According to DFT (PBEsol), the (100) surface of PtPdSi [I-4m2] (8.0 Å film) (remark: doubtful) has an average DOS within approximately ±0.2 eV of the Fermi level of 0.419 states/eV per atom. According to DFT (r2SCAN), a thin (100)-oriented layer of Ta1 W1 (about 11 Å thick, with Ti for the outermost Ta) has an average DOS within approximately ±0.2 eV of the Fermi level of 1.033 states/eV per atom. At the DFT (PBE) level, a (001)-oriented surface of Ag2 Ni3 Sn2 [C2/m] (10.0 Å film) shows an average DOS within approximately ±0.2 eV of the Fermi level of 0.643 states/eV per atom. According to DFT (r2SCAN), a (100)-oriented surface of Hg1 Pb4 Pt1 [I422] (7.6 Å film) has an average DOS within approximately ±0.2 eV of the Fermi level of 0.470 states/eV per atom. According to PW91, a (110)-oriented surface of rocksalt LaAs (19.7 Å film) has an average DOS within approximately ±0.2 eV of the Fermi level of 0.217 states/eV per atom. At the PBE+D3(BJ) level, Br1 O1 V1 [Pmmn] shows an average DOS within approximately ±0.2 eV of the Fermi level of 0.777 states/eV per atom, a spin polarisation in the vicinity of the Fermi level of 100 % and a max. atomic spin moment ms of 1.882 Bohr magnetons. At the PW91 level, a (100)-oriented surface of Au5 Li2 [C2/m] (9.4 Å film) (remark: doubtful) shows an average DOS within approximately ±0.2 eV of the Fermi level of 0.263 states/eV per atom. At the DFT (PBEsol) level, a (100)-oriented surface of Cd1 Hf4 Pt1 [C2/m] (5.8 Å film) shows an average DOS within approximately ±0.2 eV of the Fermi level of 2.108 states/eV per atom. At the DFT-LDA level, Al1 B1 N1 Sb1 [R3m] shows an average DOS within approximately ±0.2 eV of the Fermi level of 0.138 states/eV per atom. At the DFT (PBEsol) level, the (10-10) surface of breithauptite (NiSb) [P63/mmc] (10.2 Å film) shows an average DOS within approximately ±0.2 eV of the Fermi level of 0.638 states/eV per atom. At the DFT (PBEsol) level, Co1 Pd1 [R-3m] shows an average DOS within approximately ±0.2 eV of the Fermi level of 1.171 states/eV per atom, an average vF of 3.385 10⁵ m/s, a spin polarisation in the vicinity of the Fermi level of -75.23 % and a max. atomic spin moment ms of 2.019 Bohr magnetons. Experimentally, Co1 Pd1 (alloy, Fm-3m) has an ordered moment of 2 μB (for Co, neutron diffuse scattering). At the RPBE level, Cu1 Ga1 Te2 [R-3m] shows an average DOS within approximately ±0.2 eV of the Fermi level of 0.611 states/eV per atom and an average vF of 6.888 10⁵ m/s. At the DFT (PBEsol) level, a (101)-oriented surface of In2 Zn1 [I4/mcm] (10.9 Å film) shows an average DOS within approximately ±0.2 eV of the Fermi level of 0.495 states/eV per atom. According to WC, a (010)-oriented surface of Ge1 Si1 W1 [Cmcm] (16.1 Å film) has an average DOS within approximately ±0.2 eV of the Fermi level of 0.475 states/eV per atom. According to DFT (PBE), a (111) film of AuAg3 (about 10 Å thick) (remark: doubtful) has an average DOS within approximately ±0.2 eV of the Fermi level of 0.235 states/eV per atom. According to DFT (r2SCAN), a (110)-oriented surface of B6 La1 [Pm-3m] (5.8 Å film) has an average DOS within approximately ±0.2 eV of the Fermi level of 0.399 states/eV per atom. At the revPBE level, a (111)-oriented surface of Mg3 Sc1 [Pm-3m] (10.3 Å film) shows an average DOS within approximately ±0.2 eV of the Fermi level of 0.949 states/eV per atom. At the DFT (PBEsol) level, Ni2B [I4/mcm] shows an average DOS within approximately ±0.2 eV of the Fermi level of 0.625 states/eV per atom. According to DFT (PBEsol), a thin (100)-oriented layer of Ba1 In4 (about 7 Å thick, with Al for the outermost In) (remark: doubtful) has an average DOS within approximately ±0.2 eV of the Fermi level of 0.808 states/eV per atom. At the DFT (PBEsol) level, a (11-20)-oriented surface of C1 Ti1 W1 [P3m1] (4.5 Å film) shows an average DOS within approximately ±0.2 eV of the Fermi level of 0.773 states/eV per atom. According to DFT (PBEsol), the (110) surface of ScTaFe [Fmmm] (9.0 Å film) (remark: doubtful) has an average DOS within approximately ±0.2 eV of the Fermi level of 1.341 states/eV per atom. At the revPBE level, a thin (110)-oriented layer of Fe1 N1 (about 9 Å thick, with Mn for the outermost Fe) shows an average DOS within approximately ±0.2 eV of the Fermi level of 0.518 states/eV per atom. At the DFT (PBEsol) level, a (110)-oriented surface of Al1 Mo1 Ti2 [Fm-3m] (11.1 Å film) shows an average DOS within approximately ±0.2 eV of the Fermi level of 0.970 states/eV per atom. At the WC level, a (10-10)-oriented surface of Co1 Rh1 [P63/mmc] (9.1 Å film) shows an average DOS within approximately ±0.2 eV of the Fermi level of 1.355 states/eV per atom, a spin polarisation in the vicinity of the Fermi level of -19.63 % and a max. atomic spin moment ms of 1.860 Bohr magnetons.